compound & symmetry & functional & remark & result & expt. \\
\hline
bismuth iron oxide (Bi2FeO6) & C2 & r2SCAN meta-GGA & - & calculated min. direct gap 0.70 eV & - \\
Ag2BaSiTe4 & I222 & HSE06 hybrid DFT & - & calculated min. direct gap 0.18 eV; calculated band gap with SOC 0.27 eV & - \\
InSbTe3 & R3m & HSE06 hybrid DFT & - & calculated min. direct gap 0.87 eV; calculated band gap with SOC 0.14 eV & - \\
cesium peroxide & Immm & HSE06 hybrid DFT & - & calculated min. direct gap 3.20 eV & - \\
ZrPdSn & F-43m & HSE06 hybrid DFT & - & calculated min. direct gap 1.46 eV; mass per unit volume 8.25 g cm⁻³; energy above the lowest-energy combination of other phases -136 meV per atom & density 8.32 g/cm³ (AgAsMg type, powder, X-ray density) \\
spinel zinc indate & Fd-3m & HSE06 hybrid DFT & - & calculated min. direct gap 2.97 eV & - \\
pseudowollastonite-type strontium metasilicate & - & HSE06 hybrid DFT & - & calculated min. direct gap 6.48 eV; calculated band gap with SOC 6.42 eV & - \\
fresnoite-type Ba2O8Si2V & - & HSE06 hybrid DFT & - & calculated min. direct gap 4.14 eV & - \\
scandium indium oxide (Sc4In2O9) & P-3 & HSE06 hybrid DFT & - & calculated min. direct gap 4.62 eV & - \\
Bi2Pt2O7 & Fd-3m & HSE06 hybrid DFT & - & calculated min. direct gap 2.28 eV; mass per unit volume 10.95 g cm⁻³; energy above the lowest-energy combination of other phases -15 meV per atom & - \\
Fe2GeO5 & P-1 & r²SCAN+U & - & calculated min. direct gap 2.23 eV & - \\
gadolinium molybdenum oxide (Gd2MoO6) & C2/c & HSE06 hybrid DFT & - & calculated min. direct gap 3.46 eV & band gap 3.28 eV (powder, absorption edge from reflection spectrum) \\
gallium vanadium oxide (Ga3VO7) & R3m & HSE06 hybrid DFT & - & calculated min. direct gap 5.02 eV & - \\
YMoO3 & Pnma & r²SCAN+U+rVV10 & - & calculated min. direct gap 3.10 eV & - \\
terbium(III) selenide & Pnma & HSE06+D3 & 4f levels left out & calculated min. direct gap 0.77 eV & - \\
STeZn2 & Cm & HSE06 hybrid DFT & - & calculated min. direct gap 2.11 eV & - \\
AsMgPSi & Cc & r2SCAN meta-GGA & - & calculated min. direct gap 1.53 eV & - \\
tricalcium aluminate & I4/mmm & HSE06 hybrid DFT & - & calculated min. direct gap 4.40 eV & - \\
Magnéli phase O9V5 & - & HSE06 hybrid DFT & - & calculated min. direct gap 1.58 eV; mass per unit volume 4.67 g cm⁻³; energy above the lowest-energy combination of other phases 15 meV per atom & band gap 0.2 eV \\
As2BeGe & I-42d & HSE06 hybrid DFT & - & calculated min. direct gap 1.69 eV & - \\
lithium mercury chloride (Li2HgCl4) & I-42m & HSE06 hybrid DFT & - & calculated min. direct gap 4.26 eV & - \\
potassium sodium aluminum oxide (K2NaAlO3) & C2/m & HSE06 hybrid DFT & - & calculated min. direct gap 4.73 eV & - \\
NiSnF6 & R-3 & r²SCAN+U & - & calculated min. direct gap 4.53 eV & - \\
potassium lead indium oxide (K2PbIn2O6) & Cmcm & HSE06 hybrid DFT & - & calculated min. direct gap 3.18 eV & - \\